Ti5C2N3 (I4/mmm), +1% biaxial strain in the (110) plane by PET-MAD-S 1.6 (machine-learned potential) -> volume 10.0 Å³ per atom
ordered BaZr0.5Ti0.5O3 (Pmm2), under 12 GPa pressure by DFT-PBE -> volume 13.2 Å³ per atom
ordered Ga0.25In0.75N (Pm) by DFT-PBE -> volume 14.9 Å³ per atom
N3NbTi2 (P-3m1), +2.4% (0001) biaxial strain by PET-OMat-S (machine-learned potential) -> volume 10.3 Å³ per atom
B1 NSc, uniaxial strain ε = +3% along [001] by DFT-r2SCAN -> volume 11.6 Å³ per atom [measured: unstrained NSc (Fm-3m): volume 10.94 Å³/atom (diffraction)]
CdO6V2 (C2/m) by BLYP -> volume 15.1 Å³ per atom
Al2NiRu (Fm-3m) by DFT-PBEsol -> volume 12.4 Å³ per atom
Pd (Fm-3m) by MACE-MPA-0 (machine-learned potential) -> volume 15.5 Å³ per atom [measured: volume 14.75 Å³/atom (diffraction)]